Formula  Space group  System  Method  Longitudinal sound speed in the polycrystalline material [km s⁻¹]  Transverse wave speed cT in a polycrystalline solid [km s⁻¹]  Elastic Debye temperature θD [K]  measured
NaAg₂  Fd3̄m  -  PET-OMAD-S (machine-learned potential)  3.637  1.896  232.1  Debye temperature 233 K (polycrystal, calorimetric, low-temperature heat capacity)
antiperovskite La3InN  Pm-3m  -  PET-OMAD-S (machine-learned potential)  3.966  2.128  237.4  -
cubic rubidium sulfide  -  (001) biaxial strain, ε = +1.6%  PBEsol  3.034  1.639  161.9  -
geversite (platinum diantimonide)  -  -  PET-OMAD-S (machine-learned potential)  4.029  2.180  256.6  Debye temperature 325 K (single crystal, 300 K, calorimetric, approximate, n-type, n = 2.26e18 cm-3 at 77 K, heat capacity)
Lu₂ZrB₆  R3̄m  -  PBEsol  7.417  4.852  720.6  -
bcc chromium  -  at 8 GPa  PET-OMAD-S (machine-learned potential)  7.253  3.592  543.6  Cr (Im-3m) at ambient pressure: longitudinal speed of sound 6.65 km/s (polycrystal, 293 K), transverse speed of sound 3860 m/s, Debye temperature 630 K (compiled low-temperature limit)
ordered LiMg₀.₇₅Zn₀.₂₅As  P4̄3m  -  PBEsol  5.471  3.348  413.7  -
rock-salt LiCl  Fm-3m  -  LDA  5.818  3.465  460.1  longitudinal speed of sound 5.273 km/s (rock salt, 295 K, Hill average of measured single-crystal constants, ultrasonic pulse), transverse speed of sound 3.06 km/s (at 298 K), Debye temperature 422 K (calorimetric, limit T to 0 K)